Calculated properties

ordered Ge0.5Si0.5O2(001) surface in P21, 7.1 Å thick film by HSE06@PBE => E_vac − E_VBM 9.51 eV
alpha-quartz SiO2(0001) surface in P3221, 9.1 Å thick film by PBE => E_vac − E_VBM 8.10 eV [experimental value: SiO2 (amorphous): ionisation energy = 9.4 eV]
InGa5P3As3(10-10) surface in P31m, 12.0 Å thick film by PW91 => E_vac − E_VBM 5.21 eV
GaAs, thin (10-10)-oriented layer, thickness ≈ 10 Å, P substituted for the outermost As by LDA => E_vac − E_VBM 5.37 eV
InGaP2 in P3m1, (11-20) surface, 6.0 Å film by PBEsol+D3 => E_vac − E_VBM 5.51 eV
ordered Sn0.5Ge0.5SSe in Pm, two-dimensional crystal, 4-layer stack by r²SCAN+rVV10 (remark: doubtful) => E_vac − E_VBM 5.58 eV
ordered ZnS0.5Se0.5(11-20) surface in R3m, 7.8 Å thick film by PBEsol => E_vac − E_VBM 5.87 eV
ScInO3(11-20) surface in R3c, 5.4 Å thick film by SCAN => E_vac − E_VBM 6.17 eV
rutile ZnF2(001) surface, 6.3 Å thick film by r2SCAN => E_vac − E_VBM 8.26 eV
ordered Sn0.2Ge0.8S0.2Te0.8(11-20) surface in R3m, 6.3 Å thick film by PBEsol => E_vac − E_VBM 4.71 eV
ordered Zr0.5Ti0.5O2(001) surface in P2/c, 7.6 Å thick film by HSE06 => E_vac − E_VBM 7.08 eV
GeTiO3 in R-3, two-dimensional crystal, 2-layer stack by rVV10 => E_vac − E_VBM 5.53 eV
Ge(111) surface, 13.3 Å film with H-terminated surfaces by HSEsol => E_vac − E_VBM 4.82 eV
InGaSe2 in P3m1, sheet, 2 layers by r²SCAN+D3(BJ) => E_vac − E_VBM 5.97 eV
Al2B2As3Sb(010) surface in Cm, 9.3 Å thick film by PBEsol => E_vac − E_VBM 4.86 eV
Al3P2As in P3m1, (11-20) surface, 7.8 Å film by HSE06@PBE => E_vac − E_VBM 6.05 eV
corundum-type In2O3 in R-3c, (0001) surface, 4.9 Å film by PBE => E_vac − E_VBM 5.62 eV [experimental value: In2O3 (Ia-3): ionisation energy = 8.15 eV]
Al5PAs4 in R3m, (11-20) surface, 8.0 Å film by PBE+D3(BJ) => E_vac − E_VBM 5.53 eV
cubic Cs2SnBr6(111) surface, 18.7 Å thick film by RPBE => E_vac − E_VBM 6.16 eV
RbFeMo2O8(10-10) surface in P-3m1, 9.7 Å thick film by LDA => E_vac − E_VBM 5.30 eV
orthorhombic CsPbBr3(010) surface, 9.1 Å thick film by optB88-vdW => E_vac − E_VBM 5.82 eV [experimental value: CsPbBr3 (perovskite, Pnma): ionisation energy = 5.5 eV (film, ultraviolet photoelectron spectroscopy)]
NaHS, (100) film, about 11 Å thick (on the ordered crystal's own axes), with Ag for the outermost Na by PBEsol => E_vac − E_VBM 5.69 eV
rutile HfO2(110) surface, 6.9 Å thick film by HSE06 => E_vac − E_VBM 8.53 eV
LiCoF4 in P21/c, (010) surface, 7.2 Å film by HSE06 (remark: not the ground state) => E_vac − E_VBM 10.32 eV
TlSe(101) surface in I4/mcm, 7.8 Å thick film by LDA (remark: doubtful: the cells may differ in a second way, such as a distortion that only some of them made, so their differences needn't come from the stated change) => E_vac − E_VBM 4.99 eV
SnPtS2Se2 in Pm, sheet, 1 layer by r2SCAN (remark: doubtful) => E_vac − E_VBM 5.71 eV
rock-salt YbS(001) surface, 14.1 Å thick film by r2SCAN (remark: 4f levels left out) => E_vac − E_VBM 5.08 eV
γ-GaSe in R3m, two-dimensional crystal, 1 monolayer by rev-vdW-DF2 => E_vac − E_VBM 6.00 eV [experimental value: GaSe (P-6m2): ionisation energy = 5.4 eV (ultraviolet photoemission in ultrahigh vacuum)]
ordered HfSnSe1.5S2.5 in Cm, two-dimensional crystal, 1 monolayer by HSE03 (remark: doubtful) => E_vac − E_VBM 6.64 eV
9R-ZnS in R3m, (11-20) surface, 5.8 Å film by RPBE+U => E_vac − E_VBM 6.32 eV [experimental value: ZnS (phase not stated): ionisation energy = 7.5 eV]
vacancy-ordered double perovskite K2PtBr6(111) surface, 12.2 Å thick film by PW91 => E_vac − E_VBM 6.36 eV
YbTe, (001) film, about 12 Å thick by HSEsol => E_vac − E_VBM 4.32 eV